First-principles data

[PBE+D3(BJ)] BiLi5O (space group F-43m), at 4 GPa: mean electron mass = 0.07 m_e
[r2SCAN meta-GGA] GaAlN2 (space group Cm): calculated band gap = 3.35 eV
[RPBE] GaAlP2 (space group P3m1): static permittivity = 11.5
[GGA-PBEsol] ZnCd3S4 (space group P-43m), +1% biaxial strain in the (001) plane, other dimensions held: mean distance to the nearest neighbour = 2.423 Å, shortest distance from Zn to its first shell of neighbours = 2.357 Å, longest distance from Zn to its first shell of neighbours = 2.357 Å
[r2SCAN meta-GGA] D022 Al3Mo, +0.8% uniaxial strain along [110]: density of states within about 0.2 eV of the Fermi level = 0.687 states/eV per atom, mean Fermi velocity = 3.502 10⁵ m/s, energy relative to the unstrained cell = 0.837 meV/atom, uniaxial stress, positive in tension = 2.361 GPa
[revPBE] AlSb (space group Cmcm), -3% uniaxial strain along [010]: density of states within about 0.2 eV of the Fermi level = 0.376 states/eV per atom, energy relative to the unstrained cell = 1.327 meV/atom, uniaxial stress, positive in tension = -0.721 GPa
[GGA-PBEsol] FeSb2 (space group Pnnm), -0.75% biaxial strain in the (010) plane: lattice constant a = 5.732 Å, lattice constant b = 6.447 Å, lattice constant c = 3.095 Å, density = 8.693 g/cm³, mean distance to the nearest neighbour = 2.522 Å, shortest distance from Sb to its first shell of neighbours = 2.522 Å; vs observed: FeSb2 (marcasite, Pnnm): a = 5.825, b = 6.531, c = 3.195 Å (X-ray diffraction, on the paper's own axes); unstrained FeSb2 (loellingite, Pnnm): density 8.154 g/cm³ (298 K)
[HSE06 hybrid DFT] CuPt-ordered GaInAs2: calculated smallest direct gap = 0.479 eV; vs observed: Ga0.5In0.5As (alloy, F-43m): band gap 0.72 eV (polycrystal, 300 K, direct, n = 5e16 to 2.5e18 cm-3, photoconductivity)